First-principles data

At the r2SCAN level, Sr2PdRhO6 (space group C2/m, monoclinic) shows an electric field gradient Vzz at Sr of -7.40 ×10²¹ V/m², a ηQ(Sr) of 0.59, a magnitude of e²qQ/h at the Sr site of 54.6 MHz, a maximum strontium nuclear quadrupole resonance (NQR) frequency of 8.84 MHz, an electric field gradient Vzz at Rh of -7.48 ×10²¹ V/m² and a ηQ(Rh) of 0.07. At the r2SCAN level, Sr2TbRuO6 (space group P2_1/c, monoclinic) shows an average QTAIM atomic volume of Sr of 16.5 Å³, an average QTAIM atomic volume of Tb of 13.3 Å³, an average QTAIM atomic volume of Ru of 9.7 Å³ and an average QTAIM atomic volume of O of 13.6 Å³. According to r²SCAN+U+rVV10, MnSn2I6 (space group P-31m, trigonal) has a rate of change of the band gap with pressure of -55.2 meV/GPa, a computed dE_g/d ln V of 0.83 eV, a computed aV (lowest direct gap) of 0.83 eV, a d ln M/d ln V of 0.01 and a bulk modulus B of 15.1 GPa. According to r2SCAN, Cs2AgZn2F7 (space group I4/mmm) has a ΔHf of -2.48 eV atom⁻¹. According to r2SCAN, AgPd3F9 (space group C2/c, monoclinic) has a number of electrons in occupied 4d states per Ag atom of 9.8, a barycentre of the filled part of the Ag 4d band referenced to the Fermi energy of -1.57 eV, a number of electrons in occupied 4d states per Pd atom of 8.1, a barycentre of the filled part of the Pd 4d band referenced to the Fermi energy of -2.93 eV, a number of electrons in occupied 2p states per F atom of 5.6 and a barycentre of the filled part of the F 2p band referenced to the Fermi energy of -4.48 eV. According to r²SCAN+rVV10, CsRbK2H4 (space group I4/mmm) has a me* of 0.54 m₀. According to r2SCAN, Mg8In2Bi (space group C2/m, monoclinic) has a resistivity–mean free path product along the worst axis of 13.4 ×10⁻¹⁶ Ω m². At the r2SCAN level, Sr2CaZn3 (space group P4/mmm) shows a shortest Ca–Zn distance of 3.17 Å and a shortest Sr–Zn distance of 3.34 Å. According to r2SCAN, LiTbS2 (space group R-3m) has an average QTAIM atomic volume of Li of 4.0 Å³, an average QTAIM atomic volume of Tb of 15.7 Å³ and an average QTAIM atomic volume of S of 31.4 Å³. At the r2SCAN level, Fe2MnAl (space group P4mm) shows a net magnetization of 2.07 Bohr magnetons per atom. Experiment gives Fe2MnAl (Fm-3m) a saturation moment per atom of 0.33 μB (spontaneous magnetisation). According to r2SCAN, HfPdAu2 (space group Pmmn) has a 450 nm reflectance of 47 %, a 550 nm reflectance of 45 %, a 633 nm reflectance of 46 % and a 650 nm reflectance of 46 %. At the r²SCAN+rVV10 level, ScSe (space group Cmcm, orthorhombic) shows a bare intraband plasma frequency ħω_p of 3.19 eV, a smallest principal value of unscreened ħω_p of 1.63 eV, an energy of the lowest-lying plasmon of 2.34 eV, an extent of the optically clear region above the plasmon energy of 0.00 eV, a plasmonic FOM (−Re ε/Im ε) at 633 nm of 0.39 and a solar absorptance of an opaque sample of 58 %.